Al2InO6Sc (P-3m1, #164), ε_[11-20] = +1%, uniaxial
functional: DFT-PBEsol
volume: 11 A^3/atom

Ge6SeSnTe6 (Cm, #8), ε_[100] = +1.5%, uniaxial
functional: PET-OMat-S (machine-learned potential)
volume: 29 A^3/atom

STaTe3W (P3m1, #156), under 6 GPa
functional: rev-vdW-DF2
volume: 22 A^3/atom

Al4AsIn2PSb4 (P3m1, #156)
functional: DFT-PBE
volume: 29 A^3/atom

SSeZn2 (Ima2, #46)
functional: Stillinger-Weber (force field)
volume: 21 A^3/atom

HgZn2SeTe2 (P3m1), +4.5% biaxial strain in the (10-10) plane
functional: PET-OMAD-S (machine-learned potential)
volume: 30 A^3/atom

Au2CoCu (C2/m, #12)
functional: EAM (force field)
volume: 14 A^3/atom

Bh CoPt (P-6m2, #187), under 8 GPa
functional: PET-OMat-S (machine-learned potential)
volume: 13 A^3/atom
measured: CoPt (P4/mmm) at ambient pressure: volume 13.34 Å³/atom (diffraction)